When Ga4Se3S (P3m1) (-3.6% biaxial strain in the (0001) plane, other dimensions held) is calculated with PBE+D3(BJ) (remark: without LO-TO splitting), the top optical phonon is 348 cm⁻¹. Experimentally, unstrained Ga4Se3S (alloy, P-6m2) has a highest zone-centre phonon of 324.9 cm⁻¹ (300 K, Raman scattering).
When wurtzite aluminum antimonide (-2.25% uniaxial strain along [0001], other dimensions held) is calculated with r2SCAN (remark: without LO-TO splitting), the top optical phonon is 337 cm⁻¹. Measurements on unstrained AlSb (F-43m) find a highest zone-centre phonon of 319 cm⁻¹ (infrared reststrahlen reflectivity).
We ran PBE on hafnium oxide (HfO2) (P42/nmc, #137) (+0.5% uniaxial strain along [001]) (remark: without LO-TO splitting) and found that its top optical phonon is 659 cm⁻¹. When unstrained HfO2 (P21/c) is measured, the highest zone-centre phonon is 773 cm⁻¹ (Raman scattering).
When alpha-thallium (+0.5% biaxial strain in the (0001) plane) is calculated with PBEsol (remark: doubtful: the k-mesh, or the interpolation on it, may be too coarse; without LO-TO splitting), the top optical phonon is 87 cm⁻¹.
We ran PBEsol on a 2D form of CuTe2Br (remark: without LO-TO splitting) and found that its top optical phonon is 189 cm⁻¹.
We ran PBEsol on hexagonal hafnium diboride (at 16 GPa) (remark: without LO-TO splitting) and found that its top optical phonon is 883 cm⁻¹.
When CuPt-ordered In0.5Ga0.5P (+1.5% biaxial strain in the (0001) plane, other dimensions held) is calculated with MACE-MPA-0+D3(BJ) (machine-learned potential) (remark: without LO-TO splitting), the top optical phonon is 344 cm⁻¹. Experiment gives unstrained In0.5Ga0.5P (alloy, F-43m) a highest zone-centre phonon of 372 cm⁻¹ (infrared transmission).
When LaScGe (I4/mmm) is calculated with PBEsol (remark: without LO-TO splitting), the top optical phonon is 243 cm⁻¹.
When CdZnSSe (P3m1) (-2.4% uniaxial strain along [0001], other dimensions held) is calculated with PET-OMat-S (machine-learned potential) (remark: without LO-TO splitting), the top optical phonon is 275 cm⁻¹.
When ordered Hf0.5Ti0.5TaSi4 (Pm, #6) is calculated with PET-OMAD-S (machine-learned potential) (remark: without LO-TO splitting), the top optical phonon is 446 cm⁻¹.
We ran MACE-MPA-0 (machine-learned potential) on YSm (P63/mmc, #194) (remark: not the ground state; without LO-TO splitting) and found that its top optical phonon is 112 cm⁻¹.
We ran MACE-MPA-0 (machine-learned potential) on ZnCr2O4 (Fd-3m) (remark: not the ground state; without LO-TO splitting) and found that its top optical phonon is 610 cm⁻¹. In the lab, it shows a highest zone-centre phonon of 688 cm⁻¹ (cubic spinel, single crystal, 300 K, Raman scattering).
We ran SevenNet-0 (machine-learned potential) on YCaSbS (P4/mmm, #123) (remark: without LO-TO splitting) and found that its top optical phonon is 214 cm⁻¹.
When AgLiO (I4/mmm, #139) is calculated with r2SCAN+D3(BJ)-ATM (remark: without LO-TO splitting), the top optical phonon is 653 cm⁻¹.
We ran PBEsol on CuO (Fm-3m) (remark: without LO-TO splitting) and found that its top optical phonon is 378 cm⁻¹. In experiments on CuO (monoclinic tenorite, C2/c), the highest zone-centre phonon is 633.5 cm⁻¹ (powder, in situ Raman).
We ran PBEsol on Li4PCl (R-3m, #166) (-1.5% biaxial strain in the (0001) plane) (remark: without LO-TO splitting) and found that its top optical phonon is 499 cm⁻¹.